monoclinic Pt₂Hf₂S₇Se (Cm) was studied in GLLB-SC, where its calculated bandgap energy equals 1.08 eV.

Within RPBE, rhombohedral SnCdMgGeO₆ (R3) (+2% axial strain along [11̄00] at fixed cross-section) is found to have an average electron effective mass of 0.23 m_0.

Within GFN1-xTB (tight binding), HfWZr2S8 (C2/m) is found to have a Debye characteristic temperature from elastic data of 187.0 K.

NbSn2S5Se (P3m1) was studied in PBE+D3(BJ), where its E_f equals -0.65 eV atom⁻¹.

Within MACE-MPA-0 (machine-learned potential), HfGe2Si3N8 (Pm) (+1.6% biaxial strain in the (100) plane) is found to have an E_strain of 4.955 meV/atom and a mean in-plane stress (negative in compression) of 3.667 GPa.

monoclinic Mo₃TaS₆Se₂ (Pm) (+2% biaxial strain parallel to (001), zero out-of-plane strain) was studied in GFN1-xTB (tight binding), where its electronic DOS in a window of about ±0.4 eV centered on the Fermi energy equals 0.281 states/eV per atom, its E_strain equals 8.031 meV/atom and its mean in-plane stress (negative in compression) equals 3.450 GPa.

Within DFT (r2SCAN), trigonal Cd₂CaSb₂ (P3̄m1) is found to have an incompressibility of 45 GPa.

cubic BaClI (F4̄3m) (constrained to the SrClI lattice) was studied in DFT-PBE, where its elastic constant C11 equals 60.04 GPa, its elastic constant C12 equals 29.95 GPa and its elastic constant C44 equals -0.25 GPa.

Within DFT-PBEsol, cubic silver fluorosilicate (Fm3̄m) is found to have a calculated minimum direct energy gap of 2.527 eV.

Within WC, cubic lead zirconium oxide is found to have a calculated bandgap energy of 2.33 eV.

Within DFT-PBEsol, trigonal B₆Al₂P₇As (P3m1) is found to have an electronic DOS in a window of about ±0.4 eV centered on the Fermi energy of 0.221 states/eV per atom.

GaB3SbAs3 (R3m) was studied in DFT-PBEsol, where its a-axis length equals 7.265 Å, its unit-cell edge length c equals 8.855 Å, its calculated density equals 5.522 g/cm3 and its mean nearest-neighbor separation equals 2.180 Å.

Ca2InTaO6 (I4/m) was studied in DFT (r2SCAN), where its calculated bandgap energy equals 4.59 eV.

Within CHGNet 0.3.0+D3(BJ) (machine-learned potential), trigonal InSc₂N₃ (P3̄m1) (+2% axial strain along [0001] at fixed cross-section) is found to have an E_strain of 2.692 meV/atom and an axial stress under uniaxial loading (tensile positive) of 3.889 GPa.

Within PBE+D3(BJ), monoclinic GaIn₃Se₄ (Pm) is found to have a hole effective mass (harmonic mean over directions) of 0.112 m_0.

Within DFT (LDA), rhombohedral In₂CN (R3̄m) is found to have a volume of 13.0 Å^3/atom.

Within DFT (LDA), wurtzite zinc(II) sulfide is found to have a volume of 18.5 Å^3/atom. When ZnS (P63mc) is measured, the volume is 19.81 Å³/atom (diffraction).

LaNbO4 (Cmmm) was studied in DFT-PBE, where its volume equals 15.0 Å^3/atom. When LaNbO4 (C2/c) is measured, the volume is 13.85 Å³/atom (diffraction).

cubic perovskite cesium cadmium fluoride (Pm3̄m) was studied in DFT (r2SCAN) (remark: doubtful), where its hole effective mass (harmonic mean over directions) equals 1.084 m_0.

monoclinic Fe₂BiSbO₆ (Cm) (-1% biaxial strain parallel to (100)) was studied in DFT-PBE, where its volume equals 14.2 Å^3/atom.

cubic indium(I) oxide (Pn3̄m) was studied in PET-OMAD-S (machine-learned potential), where its volume equals 21.4 Å^3/atom.

tetragonal nickel(II) selenide (P4₂/mmc) (-3% uniaxial deformation along [001]) was studied in DFT (r2SCAN), where its calculated bandgap energy equals 0.00 eV.

A nanosheet of BiSbI₆ was studied in hybrid DFT (HSE06), where its E_vac − E_VBM equals 6.85 eV.

tetragonal Zr₂SrCaO₆ (P4/mmm) was studied in revTPSS, where its calculated bandgap energy equals 3.46 eV.

Within MACE-MPA-0 (machine-learned potential), La2Cu2Ag (P4/mbm) (remark: without LO-TO splitting) is found to have a maximum zone-center phonon frequency (no LO-TO splitting) of 160 cm⁻¹.

tetragonal ZrAl₂MgO₆ (P4/mmm) was studied in MACE-MPA-0 (machine-learned potential), where its elastic constant C44 equals 113.5 GPa, its VRH Poisson's ratio equals 0.236, its longitudinal acoustic velocity (polycrystalline average) equals 8.863 km s⁻¹, its shear sound speed (polycrystalline) equals 5.207 km s⁻¹ and its Debye characteristic temperature from elastic data equals 804.6 K.

Within PBE0@PBE, rhombohedral BiNbLi₂O₆ (R3̄) (+0.75% uniaxial deformation along [0001]) is found to have a calculated minimum direct energy gap of 3.960 eV.

Within vdW-DF-cx, tiemannite (mercuric selenide) (+4.5% biaxial strain parallel to (001)) (remark: without LO-TO splitting) is found to have a maximum zone-center phonon frequency (no LO-TO splitting) of 122 cm⁻¹. As measured, unstrained HgSe (F-43m) has a highest zone-centre phonon of 133 cm⁻¹ (90 K, Raman scattering).

Within vdW-DF-cx, tetragonal In₂PtLu (P4/mmm) (remark: doubtful: it includes the strain energy of another functional's geometry) is found to have an E_f of -0.54 eV atom⁻¹.

Within DFT-PBEsol, hexagonal Al₃NbHfC₄ (P6̄m2) is found to have an electronic DOS in a window of about ±0.4 eV centered on the Fermi energy of 0.143 states/eV per atom.

Within DFT (r2SCAN), monoclinic Mg₂PbSeTe₂ (Cm) (constrained to the PbCd₂SeTe₂ lattice) is found to have a mean nearest-neighbor separation of 2.758 Å and a mean bond length between the Mg site and its 4 nearest neighbours of 2.782 Å.

HfTa3Si8 (Amm2) was studied in optB88-vdW, where its E_f equals -0.24 eV atom⁻¹.